With HSE06 hybrid DFT, we obtain for monoclinic RbLiMoO4 (rubidium lithium molybdenum oxide) [Cc, no. 9] an energy of formation of -2.17 eV per atom. Calculations on orthorhombic MgNiB (magnesium nickel boride) [Pnma, no. 62] with DFT (PBE) yield an energy of formation of -0.14 eV per atom. Calculations on CaCuN [I4/mmm] with DFT (PBE) yield an energy of formation of -0.53 eV per atom. Calculations on rhombohedral Ba3BiMnF5 (barium bismuth manganese fluoride) [R-3m, no. 166] with r2SCAN meta-GGA yield an energy of formation of -3.23 eV per atom. With r2SCAN meta-GGA, we obtain for tetragonal Cs2AuSn2 intermetallic [I-4, no. 82] an energy of formation of -0.35 eV per atom. Calculations on monoclinic LuGaO3 (lutetium gallium oxide) [C2/m, no. 12] with HSE06 hybrid DFT yield an energy of formation of -2.82 eV per atom. With r2SCAN+rVV10, we obtain for LuAcCl6 [P42/m] an energy of formation of -2.73 eV per atom. With r2SCAN meta-GGA, we obtain for HfPtAl [P63mc] an energy of formation of -1.02 eV per atom. With r2SCAN+rVV10, we obtain for tetragonal RbFeF3 (rubidium iron fluoride) [P4/mmm, no. 123] an energy of formation of -2.71 eV per atom. With DFT (PBE), we obtain for orthorhombic CaNH [Cmcm, no. 63] an energy of formation of -0.76 eV per atom. Calculations on cubic NbRe intermetallic [Fd-3m, no. 227] with r2SCAN meta-GGA yield an energy of formation of -0.22 eV per atom. With r2SCAN meta-GGA, we obtain for tetragonal Ni2CuGa intermetallic [I4/mmm, no. 139] (ISPIN = 1) an energy of formation of -0.26 eV per atom. Calculations on rhombohedral TiSbTe2 [R-3m, no. 166] with r2SCAN+rVV10 yield an energy of formation of -0.59 eV per atom. With r2SCAN+rVV10, we obtain for tetragonal AgScSe2 (silver scandium selenide) [I4_1md, no. 109] an energy of formation of -1.22 eV per atom. With DFT (PBE), we obtain for orthorhombic Li2In intermetallic [Cmcm, no. 63] an energy of formation of -0.30 eV per atom. Calculations on trigonal Ni2Be2As (nickel beryllium arsenide) [P-3m1, no. 164] with DFT (PBE) yield an energy of formation of 0.06 eV per atom. With r2SCAN+rVV10, we obtain for orthorhombic TlPb4SbO6 [Cmm2, no. 35] an energy of formation of -1.25 eV per atom. With r2SCAN+U, we obtain for CaNi(TeO3)2 [C2/c] an energy of formation of -1.70 eV per atom. With DFT (PBE), we obtain for cubic LiPd3 intermetallic [Pm-3m, no. 221] an energy of formation of -0.27 eV per atom. Calculations on rhombohedral Zn3As2 (zinc arsenide) [R3m, no. 160] with r2SCAN meta-GGA yield an energy of formation of -0.18 eV per atom. In the lab, Zn3As2 (phase not stated) shows a formation enthalpy of -32.2 kcal/mol (298 K). With r2SCAN+U, we obtain for rhombohedral CoSc7I12 (cobalt scandium iodide) [R-3, no. 148] an energy of formation of -1.20 eV per atom. Calculations on Li5O2(O2) [C2/m] with r2SCAN+rVV10 yield an energy of formation of -1.59 eV per atom. Calculations on tetragonal Ta3Te2 (tantalum telluride) [I4/mmm, no. 139] with r2SCAN+rVV10 yield an energy of formation of -0.29 eV per atom. Calculations on orthorhombic K2CoS2 (potassium cobalt sulfide) [Ibam, no. 72] with r2SCAN+rVV10 yield an energy of formation of -1.06 eV per atom. With r2SCAN meta-GGA, we obtain for B2 RhGa [Pm-3m, no. 221] an energy of formation of -0.73 eV per atom. In experiments on RhGa (Pm-3m), the formation enthalpy is -146.4 kJ/mol (powder, high-temperature direct synthesis calorimetry). With DFT (PBE), we obtain for monoclinic CsZr2Se4 (cesium zirconium selenide) [P2/m, no. 10] (ISPIN = 1) an energy of formation of -1.43 eV per atom. With r2SCAN+rVV10, we obtain for Cu2ThN2 [I41/amd] (no spin) an energy of formation of -0.70 eV per atom. With r2SCAN meta-GGA, we obtain for NiNb2N2 [I4/mmm] an energy of formation of -0.91 eV per atom. With r2SCAN meta-GGA, we obtain for orthorhombic Gd2Ni3B6 (gadolinium nickel boride) [Cmmm, no. 65] an energy of formation of -0.56 eV per atom. With DFT (PBE), we obtain for Ba2NiTiS4 [Fddd] an energy of formation of -1.57 eV per atom. Calculations on trigonal Th2Pt5In4 intermetallic [P3m1, no. 156] with r2SCAN meta-GGA yield an energy of formation of -0.89 eV per atom. Calculations on NaCu2CrCl6 [R-3] with DFT (PBE) yield an energy of formation of -1.00 eV per atom.